Simulation summary

We ran HSE06 on tetragonal Tl<sub>2</sub>HSI (P4mm) and found that its calculated largest gap near E<sub>F</sub> is 2.013 eV and its calculated HOMO-LUMO gap is 2.013 eV. When the (110) tetragonal MnFe<sub>2</sub>Ni<sub>2</sub> surface (P4/mmm) (5.2 Å thick film) is calculated with r2SCAN, the work function φ is 4.45 eV. When MnNiSe2O8 (P-3m1) is calculated with PBEsol (remark: not the ground state), the highest spin moment of any atom is 4.389 μ_B. When the (10-10) hexagonal TiCu<sub>3</sub>Al<sub>2</sub> surface (P6<sub>3</sub>/mmc) (10.6 Å thick film) is calculated with SG4 (remark: doubtful: it includes the strain energy of another functional's geometry), the E<sub>surf</sub> is 2.10 J/m². When the (010) surface of Zr2NiCu (P21/m) (8.3 Å film) is calculated with PBEsol, the density of states N(E) averaged over approximately E<sub>F</sub> ± 0.2 eV is 0.995 states/eV per atom. When Si on a lattice site (Si<sub>Cr</sub>) (14-fold site) in A15 chromium (substitution level 1/32) is calculated with PBEsol, the substitutional energy is -0.87 eV. As measured, CaGeO3 (P-1) has a formation enthalpy of -1280 kJ/mol (298 K, thermochemical tables). We ran r2SCAN on calcium metagermanate perovskite (Pnma) and found that its formation energy is -2.47 eV per atom. When a neutral W vacancy (next to 8 W) in W7Mo (Im-3m) (32-atom cell, W-rich) is calculated with PBEsol (remark: doubtful), the defect formation enthalpy ΔH<sub>f</sub> is 3.55 eV.